Within DFT-r2SCAN, orthorhombic NiGe in Pnma is found to have a shear modulus of elasticity of 70 GPa and an E-modulus of 182 GPa. Within DFT-r2SCAN, Zr3Rh in I-42m (remark: the magnetic order is undecided) is found to have a magnetic moment of 0.07 Bohr magnetons per atom. Ca2SnO4 in Pbam was studied in Boltzmann equation in r2SCAN, where its proportion of κ_L due to wave-like phonon tunnelling at 300 K (Boltzmann equation, r2SCAN) equals 3.08 %, its max/min LTC anisotropy at 300 K (DFT-r2SCAN + BTE) equals 1.94, its 300 K lattice thermal conductivity (LTC) in the lowest-κ direction from r2SCAN Boltzmann transport calculations equals 8.71 W/(m K), its mean relative phonon linewidth at 300 K (BTE, r2SCAN) equals 1.42 % and its average lattice thermal conductivity at 300 K (r2SCAN) equals 11.48 W/(m K). Pr2CuFeO6 in P21/c was studied in Boltzmann equation in r2SCAN+U (remark: without scattering by spins), where its ratio of maximum to minimum directional lattice thermal conductivity at 300 K from the Boltzmann transport equation with r2SCAN+U equals 1.32, its lowest directional κ_L at 300 K (r2SCAN+U, phonon BTE) equals 4.40 W/(m K), its average lattice thermal conductivity at 300 K from the Boltzmann transport equation with r2SCAN+U equals 5.17 W/(m K) and its r2SCAN+U direction-averaged lattice thermal conductivity κ_L for 20 nm grains at 300 K equals 2.38 W/(m K). Within DFT-r2SCAN, Cd4ZnO5(010) surface in Cmc21 is found to have an IP of 5.68 eV. In experiments on CaS (Fm-3m), the bulk modulus is 56.7 GPa (298 K, isothermal). rock-salt CaS in Fm-3m was studied in r2SCAN+rVV10, where its bulk modulus B_0 equals 63 GPa. Within DFT-r2SCAN, In3AlN4 in Cm is found to have an ε(0) of 11.7. Within DFT-r2SCAN, ScHf5Si4 in Amm2 (remark: with spin-orbit coupling) is found to have a signed distance to the hull of all other phases (positive above) of 31 meV per atom. PbBi2Nb2O9 in Cmc21 was studied in DFT-r2SCAN, where its bulk modulus B_0 equals 66 GPa. Within r2SCAN+rVV10, Ti4NbIn3 in P4/mmm is found to have a formation energy of -0.26 eV atom⁻¹. Within Boltzmann equation in r2SCAN, Sc2MnH6 in Fm-3m (remark: without scattering by electrons or spins; metallic, and in good metals electrons carry most of the heat; the lattice part leaves out scattering by electrons, so may be too high) is found to have a max/min LTC anisotropy at 300 K (DFT-r2SCAN + BTE) of 1.00, a 300 K lattice thermal conductivity (LTC) in the lowest-κ direction from r2SCAN Boltzmann transport calculations of 22.84 W/(m K) and a direction-averaged lattice contribution to the thermal conductivity at 300 K from Boltzmann transport theory at the r2SCAN level of 22.84 W/(m K). Within DFT-r2SCAN, MnRhGe in Ima2 is found to have a theoretical density of 8.68 g/cm^3, a signed distance to the hull of all other phases (positive above) of -81 meV per atom, an E_coh of 4.71 eV atom⁻¹ and a D(E_F) of 0.37 per eV per atom. Within HSE06, on the structure from r2SCAN, of the electrons alone, at long wavelengths, BaTi2O5 in Pnma is found to have a HSE06 birefringence of 0.007 and a HSE06 refractive index of 2.010. LiNbO2 in P63/mmc was studied in DFT-HSE06 (remark: without LO-TO splitting), where its maximum zone-center phonon frequency (no LO-TO splitting) equals 734 cm-1. Experiment gives BiNbO4 (Pnna) a highest zone-centre phonon of 894 cm⁻¹ (powder, Raman scattering at room temperature). alpha-BiNbO4 was studied in r2SCANh (remark: without LO-TO splitting), where its maximum zone-center phonon frequency (no LO-TO splitting) equals 902 cm-1. ZrPtGe in Pnma was studied in HSEsol, where its formation energy equals -1.20 eV atom⁻¹. CaGeTe2 in Pm was studied in MPB, on r2SCAN with the gap of HSE06, where its lower wavelength bound of a waveguide's anomalous-dispersion regime equals 1142 nm. Within r2SCAN+U, Li4Ni3Ti5O16 in Cm is found to have a minimum optical phonon frequency at q = 0 of 60 cm-1. Within DFT-r2SCAN, Ta2Fe3Ge(0001) surface in P63/mmc is found to have a surface energy of 2.65 J/m2. Experimentally, NbB2 (P6/mmm) has a work function of 3.65 eV (probably effective work function, type uncertain, thermionic emission). Within DFT-r2SCAN, hexagonal NbB2(11-22) surface is found to have a work function Φ of 4.32 eV. RbTbCdTe3 in Cmcm was studied in r2SCAN+rVV10 (remark: 4f moments left out), where its magnetic moment equals 0.00 Bohr magnetons per atom. Within DFT-r2SCAN, the (010) surface of Ca2CeO4 in Pbam is found to have a surface energy of 0.92 J/m2. Ag2MgGeO4 in Pc (no spin) was studied in DFT-r2SCAN, where its formation energy equals -1.49 eV atom⁻¹. Within DFT-r2SCAN, PaBe13 in Fm-3c is found to have a frequency of the highest optical mode at q = 0 neglecting LO–TO splitting of 710 cm-1, a minimum optical vibrational frequency of 116 cm-1 and an RMS phonon frequency of 504 cm-1. Within DFT-r2SCAN, La4HfN5 in I4 is found to have a reflectivity difference ΔR between polarisations at λ = 633 nm of 2 points, a mean interband contribution to Im ε between 800 and 2500 nm of 2.84, a volume-normalized absorption cross-section of a small spherical particle in water, averaged over λ = 700–1350 nm of 12.0 μm² per μm³ and a volume-normalized absorption cross-section of a small spherical particle in water, averaged over λ = 400–700 nm of 6.8 μm² per μm³. Within DFT-r2SCAN, CaZr3O in Cmcm is found to have a magnetic moment of 0.00 Bohr magnetons per atom. Gd5Bi3 in P63/mcm was studied in DFT-r2SCAN, where its formation energy equals -0.88 eV atom⁻¹. Within Boltzmann equation in r2SCAN, HfSnO4 in Cmmm is found to have a wave-like tunneling fraction of the lattice thermal conductivity at 300 K calculated with r2SCAN of 1.01 %, a max/min LTC anisotropy at 300 K (DFT-r2SCAN + BTE) of 1.84, a 300 K lattice thermal conductivity (LTC) in the lowest-κ direction from r2SCAN Boltzmann transport calculations of 25.41 W/(m K), a mean fractional phonon linewidth ⟨Γ/ω⟩ at T = 300 K from r²SCAN of 1.0 % and a direction-averaged lattice contribution to the thermal conductivity at 300 K from Boltzmann transport theory at the r2SCAN level of 33.10 W/(m K). Within DFT-r2SCAN, TmMn2O6 in P-31m is found to have a spectral width of the transparent region above the lowest plasmon frequency of 0.00 eV, a spectral bandwidth of optical hyperbolicity of 0.00 eV, a CIELAB chroma C*_ab of 9, a perceptual lightness L* of 50, a redness (a*) of 0.00 and a CIE b* of -9. Within DFT-r2SCAN, the (100) surface of Sr3Ag6Cd5 in Immm is found to have a work function Φ of 3.43 eV. The (11-22) surface of Mn10Ge3Si3 in P-62m was studied in DFT-r2SCAN, where its surface energy equals 1.47 J/m2. Within Boltzmann equation in r2SCAN, Ga2GeO5 in Pnnm is found to have a proportion of κ_L due to wave-like phonon tunnelling at 300 K (Boltzmann equation, r2SCAN) of 18.95 %, a max/min LTC anisotropy at 300 K (DFT-r2SCAN + BTE) of 1.38, a smallest principal value of the lattice thermal conductivity tensor at 300 K calculated with the r²SCAN functional of 2.52 W/(m K), a mean relative phonon linewidth at 300 K (BTE, r2SCAN) of 3.30 % and a direction-averaged lattice contribution to the thermal conductivity at 300 K from Boltzmann transport theory at the r2SCAN level of 3.11 W/(m K).